Mo3AlGa2Sb3 [Fmm2], under biaxial strain of -0.8% in the (100) plane by HSE06 -> volume 16.7 Å³/atom
CdZnSi2SbP3 [P1] by PBEsol -> volume 21.7 Å³/atom
YScAg2 [P4/mmm] by LDA -> volume 20.4 Å³/atom
ordered Mg0.6Zn0.4Se0.4Te0.6 [R3m] by r²SCAN -> volume 28.8 Å³/atom
LiYSSe [R3m] by r²SCAN+D3(BJ) -> volume 21.3 Å³/atom
AuAgIn3Sn [Pmm2], under 4.5 GPa by PBEsol -> volume 22.4 Å³/atom
Sc2HfTe4 [Cmmm], under biaxial strain of +1% in the (001) plane by BEEF-vdW -> volume 28.9 Å³/atom
SiO2 [Pnma] by PBEsol -> volume 8.5 Å³/atom [expt.: SiO2 (P3121): volume 12.56 Å³/atom (diffraction)]
B1 AlN, under biaxial strain of -1% in the (111) plane by r²SCAN -> volume 8.1 Å³/atom [expt.: unstrained AlN (P63mc): volume 10.43 Å³/atom (diffraction)]
chalcopyrite MgSiP2 [I-42d] by HSEsol -> volume 20.5 Å³/atom [expt.: volume 20.65 Å³/atom (diffraction)]
BaSnZnSb2 [Cmc21], at 3 GPa by r²SCAN -> volume 29.5 Å³/atom
Ca2ZnAsSb [Cmc2_1] by LDA -> volume 24.4 Å³/atom
ScSbO4 [Cmmm], -2% biaxial strain in the (010) plane by WC -> volume 11.4 Å³/atom
CrMoPt8 [P4/m] by PBEsol -> volume 14.7 Å³/atom
Ta3In [P4/mmm] by HISS+SOC -> volume 18.5 Å³/atom
Co2PdPt [P4/mmm] by optB86b-vdW -> volume 13.1 Å³/atom
KMg4Sb3 [P4/mmm] by AM05 -> volume 30.6 Å³/atom
NaCrTiS4 [Cm] by r²SCAN -> volume 20.4 Å³/atom
Pb3SnO6 [R-3], under 1.5 GPa by LDA -> volume 13.6 Å³/atom
NaMoTl2F6 [Fm-3m] by HSE06 -> volume 16.5 Å³/atom [expt.: volume 16.17 Å³/atom (diffraction)]
TiAg [Pmma] by r²SCAN -> volume 17.1 Å³/atom [expt.: TiAg (P4/mmm): volume 17.17 Å³/atom (diffraction)]
Ca2O2Cl3 [C2/m], -2% uniaxial strain along [100] by HSE06 -> volume 22.9 Å³/atom
SrLaZn2Ga2 [P-3m1] by LDA -> volume 22.4 Å³/atom
Rb2ScO6Cl [Fm-3m] by PBEsol -> volume 11.7 Å³/atom
Hg2IrCu3 [R-3m] by r²SCAN -> volume 15.2 Å³/atom
ordered In0.2Al0.8N [R-3m], under 8 GPa by r²SCAN -> volume 8.8 Å³/atom
Sr2TiSnO6 [I4/m] by HSE06 -> volume 12.5 Å³/atom
CuGaBr4 [I-4] by r²SCAN (remark: doubtful: two programs disagree under PBEsol) -> volume 29.8 Å³/atom
Mg3CdHg2Se6 [C2/m] by PBEsol -> volume 27.9 Å³/atom
IrAl [P4/mmm] by OFR2 -> volume 13.4 Å³/atom
Al2PAs [P-4m2], at 4 GPa by r²SCAN -> volume 20.7 Å³/atom
Sr2MnZnO2Te2 [Cm] by r²SCAN -> volume 23.8 Å³/atom